DFT results

## Ta2CS2 (tantalum carbosulfide) [P6_3/mmc]
r2SCAN+rVV10 results
volumetric mass density: 8.80 g/cm3
E_hull (compound itself excluded from the hull): 252 meV atom⁻¹
E_coh: 6.89 eV/atom
N(EF): 0.22 per eV per atom

## Na2LiBP2 [P2_1/c]
r2SCAN+rVV10 results
volumetric mass density: 1.74 g/cm3
E_hull (compound itself excluded from the hull): 55 meV atom⁻¹
E_coh: 3.38 eV/atom

## NaAlS2 [Pna2_1]
r2SCAN+rVV10 results
formation energy from the elements: -1.4 eV/atom

## ErBO3 (erbium borate) [R-3c]
PBEsol, at 300 K with vibrations results
V(300 K) from PBEsol including phonons: 11.49 Å3/atom
measured: ErBO3 (C2/c): volume 10.79 Å³/atom (293 K, diffraction)

## Li2ReRu2Ir3 [P-6m2]
r²SCAN results
volumetric mass density: 14.76 g/cm3
E_hull (compound itself excluded from the hull): 105 meV atom⁻¹
E_coh: 5.71 eV/atom
N(EF): 0.83 per eV per atom

## LiGaS2 (lithium gallium sulfide) [I-42d]
r²SCAN results
atomic volume: 20 Å3/atom
measured: LiGaS2 (Pna21): volume 20.01 Å³/atom (diffraction)

## Li6BaPd [Immm]
the learned potential PET-MAD, at its own relaxed structure and not DFT's results
V0 (MLIP-relaxed structure): 25.67 Å3/atom
MLFF-predicted E_form after MLFF relaxation: -0.073 eV/atom
ML-potential decomposition energy (negative if stable, all structures relaxed with the same potential): 89 meV atom⁻¹

## CsBaAs [F-43m]
r2SCAN+rVV10 results
calculated EP at the smallest direct gap: 0.18 eV

## Pd2PtAg [Cmmm]
PBEsol with the coupling to phonons results
Sommerfeld coefficient: 12.09 mJ/(mol K²)

## ScOCl (scandium oxide chloride) [Pmmn]
r²SCAN results
splitting between the top two valence bands at the VBM: 0.13 eV
closest approach in energy of the next band to the lowest conduction band in the vicinity of the CBM: 0.00 eV
minimum energy spacing between the highest and second-highest valence bands near the band edge: 0.00 eV
direction-averaged effective mass of electrons or holes, whichever is heavier (r2SCAN): 2.06 m0
max(me*, mh*)/min(me*, mh*) from r2SCAN mean effective masses: 1.10

## TiTc3 [P4/mmm]
r²SCAN results
formation energy from the elements: -0.3 eV/atom

## Ba2NiPdH6 [Fm-3m]
r²SCAN results
atomic volume: 12 Å3/atom

## Ge2ON2 [Cmc21]
an independent-particle absorption spectrum (r2SCAN, shifted to HSE06's gap) results
Δn at 589 nm: 0.096
RI at 589 nm: 1.93
calculated absorption onset relative to the band gap: 0.26 eV
measured: Ge2ON2 (phase not stated): refractive index 1.8 (film, GeO2 layer nitrided by long ammonia anneal)

## CsNa2BP2 [I4/mmm]
r2SCAN+rVV10 results
E_hull (compound itself excluded from the hull): -8 meV atom⁻¹

## Sr3CdZn5O9 [Cc]
r²SCAN results
hydrostatic charge constant (dh): 1.2 pC/N
maximum shear piezoelectric coefficient: 33.0 pC/N
maximum thickness-shear electromechanical coupling coefficient k²: 24.3 %

## CrVO4-type titanium(III) orthophosphate
r2SCAN+rVV10 with independent particles and HSE06's gap, where absorption reaches 1 per μm results
remark: by direct transitions alone, 0.17 eV above the indirect gap
photon energy at which the absorption coefficient reaches 1 μm⁻¹: 3.34 eV

## Sr2NCl (strontium nitride chloride) [R-3m]
an independent-particle absorption spectrum (r2SCAN, shifted to HSE06's gap) results
Δn at 589 nm: 0.004
RI at 589 nm: 2.15
calculated absorption onset relative to the band gap: 0.02 eV

## SrTa2O2Cl8 [P4/nnc]
r2SCAN+rVV10 results
magnetic moment: 0.0 μB/atom

## Li5Pd4Zn2Ga7 [C2/m]
a learned potential, at 300 K with vibrations, on a structure that the potential relaxed and DFT didn't results
volume at 300 K from a machine-learned potential including vibrational effects: 14.31 Å3/atom

## ZnAl2As4 [Pna2_1], temperature: 300, bands: hse06, carriers: holes, doping: 19
perturbation theory (r2SCAN) results
clamped-ion permittivity ε∞ used for AMSET transport calculations: 10.0

## Li2In2GeSe6 [Cc]
r2SCAN+rVV10, averaged at 300 K results
avg. mh*: 1.33 m0

## TlSnF3 [Cc]
r2SCAN+rVV10 results
calculated minimum vertical gap between the valence and conduction bands: 3.46 eV

## K4P3 [Cmcm]
PBEsol, quasi-harmonic to first order results
PBEsol coefficient of linear thermal expansion (CLTE) at 300 K, averaged over the three axes: 24.7 ppm/K
mode-averaged Grüneisen parameter at 300 K calculated with the PBEsol functional: 0.96
isochoric thermal pressure coefficient at 300 K calculated with the PBEsol functional: 1.28 MPa/K

## K2SrNb2O7 [I4/mmm]
HSE results
calculated minimum vertical gap between the valence and conduction bands: 3.50 eV
volumetric mass density: 4.47 g/cm3
E_hull (compound itself excluded from the hull): -31 meV atom⁻¹

## Mg3GaN [Pm-3m]
r²SCAN results
atomic volume: 15 Å3/atom

## LiTlSb [F-43m]
r²SCAN results
width of the photon-energy range with indefinite permittivity: 0.00 eV
CIELAB chroma: 12
CIELAB lightness: 80
red–green coordinate a*: -7
CIE b*: -10
minimum plasma energy over polarizations: 6.66 eV

## Sr2MgTeO6 [I4/m]
r²SCAN results
atomic volume: 12 Å3/atom

## Rb2TaSbO6 [Fm-3m]
r²SCAN results
magnetic moment: 0.0 μB/atom

## TlLaGeS4 [P2_1]
r²SCAN results
magnetic moment: 0.0 μB/atom

## LiCuO2 [C2/m]
r2SCAN+rVV10 results
atomic volume: 9 Å3/atom

## Ba(BF4)2 (barium tetrafluoroborate) [C2/m]
r2SCAN+rVV10 results
magnetic moment: 0.0 μB/atom

## Lu2RhIr [P4/mmm]
GGA-PBEsol results
electron-phonon-coupling-weighted log-average phonon energy: 10.5 meV
λ⟨ω²⟩: 15 meV²